DFT results

Crystal, Space group, Case, measured, Functional, Result
orthorhombic SiTa, Cmmm, -, -, PET-MAD-S 1.6 (machine-learned potential), bulk modulus B 168 GPa
rhombohedral AlPSZn, R3m, -, -, HSE06@PBE, calculated minimum direct band gap 3.003 eV
Pt3In, Pm-3m, on the lattice of Pt3Ag, -, PBE, average electron speed at the Fermi level 4.190 10⁵ m/s
tetragonal NbO₈Zr₃, I4/mmm, 3 GPa, -, PBEsol, N(E) within ~0.4 eV of EF 0.330 states/eV per atom
cubic CaMnO₃, -, 2.5 GPa, "CaMnO3 (orthorhombic perovskite, Pnma) at ambient pressure: bulk modulus 195 GPa (300 K, synchrotron powder XRD in diamond anvil cell)", PET-OMat-S (machine-learned potential), bulk modulus B 151 GPa
Cd5SeTe4, I-4, -, -, PET-OMat-S+D3(BJ) (machine-learned potential), bulk modulus B 42 GPa
rhombohedral Al₂AsSb, R3m, +0.75% equibiaxial strain in (0001), -, PET-OMat-S (machine-learned potential), strain-induced change in total energy 1.100 meV atom⁻¹; ⟨σ∥⟩ (tension positive) 0.884 GPa
CsCl-type AuLi, -, -, -, PBEsol, N(E) within ~0.2 eV of EF 0.246 states/eV per atom; average electron speed at the Fermi level 11.09 10⁵ m/s